We ran PBEsol on ScAlN2 (P4/mmm) (at 3 GPa) and found that its frequency of the lowest Γ-point optical mode (negative values denote imaginary frequencies) is 202.6 cm-1. We ran PBEsol on wurtzite CdS (P63mc) and found that its average volume per atom is 24.6 Å³/atom. When it is measured, the volume is 25.12 Å³/atom (diffraction).